Calculated properties

VHI (No. 194), at 4 GPa; PBEsol; density of states within about 0.2 eV of the Fermi level: 1.118 states/eV per atom; spin polarisation near the Fermi level: 100 %; largest spin moment on one atom: 2.707 μB
D023 ZrAl₃ (No. 139); PBE (remark: doubtful: it includes the strain energy of another functional's geometry); formation energy: -0.50 eV per atom [experiment: formation enthalpy = -196 kJ/mol (Knudsen effusion)]
Gd₂O₂Te (No. 139); PBE; density: 7.840 g/cm³; mean distance to the nearest neighbour: 2.525 Å; lattice constant a: 3.980 Å; lattice constant c: 12.68 Å; mean distance from the Gd site to its 4 nearest neighbours: 2.287 Å [experiment: a = 3.96, c = 12.547 Å (powder X-ray diffraction)]
MnFe3 (C2/m); PBE; formation energy: 0.05 eV per atom